Simulation summary

Na2SiSe3 [Cmc21, orthorhombic]; DFT-r2SCAN; E_f: -1.0 eV atom⁻¹
V4PdS8 [I-4m2, tetragonal]; DFT-r2SCAN; maximum on-site magnetic moment: 1.36 μ_B; magnetization: 0.31 T; absolute value of the spin polarization at EF: 12 %; energy gain of the FM state over the most stable alternative spin configuration: 6 meV per magnetic atom
LiMgPdSn-type RuCoFeSi; DFT-r2SCAN; mass density: 8.50 g cm⁻³; ΔE vs. competing phases: 24 meV atom⁻¹; cohesive energy (E_coh): 5.50 eV atom⁻¹; density of states at the Fermi energy: 0.22 per eV per atom
Sr3TeO6 [R-3]; DFT-PBE; calculated minimum direct band gap: 3.42 eV
CsSrBr3 (cesium strontium bromide) [Cmcm, orthorhombic]; optB86b-vdW; E_f: -2.1 eV atom⁻¹
Ba2TaO6B [Cmc21, orthorhombic]; DFT-r2SCAN; calculated minimum direct band gap: 3.13 eV
AlFeMnO4 [Imma, orthorhombic]; r2SCAN+U; mass density: 4.57 g cm⁻³; ΔE vs. competing phases: 107 meV atom⁻¹
BeLi4N2 [Pnnm, orthorhombic]; DFT-PBE; calculated bandgap energy: 2.1 eV
COS [R3m]; DFT-HSE06; calculated minimum direct band gap: 6.28 eV
PtSr2H4 [I4/mmm, tetragonal], start: r²SCAN; G₀W₀@r2SCAN; smallest vertical quasi-particle gap at the G₀W₀ level with an r²SCAN reference: 2.04 eV; minimum direct gap minus fundamental gap from G0W0 on top of r2SCAN: 0.32 eV
SrPbF6 (strontium hexafluoroplumbate(IV)) [R-3, rhombohedral]; r2SCAN+rVV10; mass density: 5.04 g cm⁻³; ΔE vs. competing phases: 48 meV atom⁻¹; cohesive energy (E_coh): 4.22 eV atom⁻¹
KFeP [P4/nmm]; DFT-r2SCAN; mean atomic volume: 27 Å³/atom
GaZnPt [F-43m, cubic]; DFT-PBEsol; average linear CTE at 300 K from full quasi-harmonic PBEsol calculations: 9.8 ×10⁻⁶ K⁻¹; degree of compensation of positive thermal expansion by NTE modes at T = 300 K, calculated with PBEsol: 14 %
Co2PO4F [P-1, triclinic]; r2SCAN+U; mass density: 3.92 g cm⁻³; ΔE vs. competing phases: 63 meV atom⁻¹
RhTe6Cl3 [R-3c]; DFT-HSE06; calculated bandgap energy: 0.6 eV
BeF2 [I-43m]; DFT-PBE; mass density: 1.53 g cm⁻³; ΔE vs. competing phases: 4 meV atom⁻¹; cohesive energy (E_coh): 5.27 eV atom⁻¹ [expt.: BeF2 (amorphous, glass): density = 1.982 g/cm³; BeF2 (phase not stated): cohesive energy = 359.4 kcal/mol]
BiLa3 [Pm-3m, cubic]; DFT-PBE; E_f: -0.5 eV atom⁻¹
Rb2CrF6 [P-3m1], anion: F; r2SCAN+rVV10; reaction energy for hydrolysis to HF: 0.34 eV per H₂O
Mn4LiK11O16 [I-42m, tetragonal]; r2SCAN+U; calculated minimum direct band gap: 2.36 eV
Gd(OH)Se [P21/m]; r2SCAN+rVV10; E_f: -2.2 eV atom⁻¹
KOH [P4/nmm]; DFT-HSE06; calculated minimum direct band gap: 5.74 eV
Os3LaSi2 [P6/mmm, hexagonal]; DFT-r2SCAN; E_f: -0.4 eV atom⁻¹
CsFe2As2O7 [P1, triclinic]; r2SCAN+U; mean atomic volume: 16 Å³/atom
PdRh3Na2B4 [C222, orthorhombic]; DFT-r2SCAN; E_f: -0.3 eV atom⁻¹
Sn6NiLu2 [Cmmm, orthorhombic]; DFT-PBE; mean atomic volume: 24 Å³/atom [expt.: volume = 23.24 Å³/atom (diffraction)]
Th3Sm2O9 [I-4m2, tetragonal]; DFT-r2SCAN; E_f: -4.0 eV atom⁻¹
Be4Pt9Ca2B2 [P6/mmm, hexagonal]; DFT-PBE; total magnetic moment per atom: 0.0 μ_B/atom
Sn2NaAs2 [R-3m, rhombohedral]; DFT-PBE; mean atomic volume: 27 Å³/atom [expt.: volume = 25.55 Å³/atom (diffraction)]
TlLuC2O6 [C2/c, monoclinic]; PBE0; mean atomic volume: 13 Å³/atom
W2Sr3O9 [R-3c, rhombohedral]; r2SCAN+rVV10; total magnetic moment per atom: 0.0 μ_B/atom
Zr2EuLaN4 [R-3m, rhombohedral]; DFT-r2SCAN; E_f: -1.7 eV atom⁻¹
Ba2YbSbO6 [Fm-3m]; DFT-r2SCAN; mean atomic volume: 15 Å³/atom [expt.: volume = 14.65 Å³/atom (diffraction)]